How well do first-principles methods describe CsTa3O6(SeO3)2 (P-3m1)?

Volume. Calculations give 15.8 Å³/atom with r2SCAN, 15.92 Å³/atom with PBE+D3, 16.58 Å³/atom with B3LYP, 16.55 Å³/atom with PBE, 15.88 Å³/atom with rVV10, 15.62 Å³/atom with optB86b-vdW, 17.36 Å³/atom with RPBE, 15.57 Å³/atom with r²SCAN0, 15.26 Å³/atom with HSE06+D3, 14.95 Å³/atom with LDA, 15.47 Å³/atom with r²SCAN+D3, 16.06 Å³/atom with HSE06, 15.78 Å³/atom with PBEsol and 16.04 Å³/atom with PBE0. Measurements give 15.47 Å³/atom (293 K, diffraction).

Lattice constant a. Calculations give 5.575 Å with LAK, 5.629 Å with RPBE, 5.542 Å with PBEsol, 5.541 Å with PBE0, 5.584 Å with B3LYP, 5.549 Å with r2SCAN, 5.505 Å with LDA, 5.536 Å with SCAN, 5.626 Å with rVV10, 5.535 Å with HSE06, 5.62 Å with revPBE, 5.641 Å with BLYP, 5.585 Å with revPBE+D3 and 5.592 Å with PBE. Measurements give 5.515 Å (293 K, diffraction).

Lattice constant c. Calculations give 11 Å with PBE, 11.21 Å with BLYP, 10.67 Å with PBEsol, 10.77 Å with MS2, 10.67 Å with SCAN, 10.66 Å with r2SCAN, 10.25 Å with LDA, 10.62 Å with HSEsol, 10.86 Å with PBE0, 10.5 Å with vdW-DF-cx, 10.87 Å with HSE06, 10.43 Å with rVV10, 10.92 Å with AM05 and 10.72 Å with revPBE+D3. Experiment gives 10.571 Å (293 K, diffraction).